First-principles data

rutile HfO2(110) [#136], d_slab = 13.8 Å / revPBE / IP 7.2 eV
wurtzite ClCu(11-20) [#186], d_slab = 5.6 Å / HSE06 / calculated lowest direct band-gap energy E_dir 3.767 eV; vs expt.: bulk ClCu (F-43m): band gap = 3.39 eV (2 K)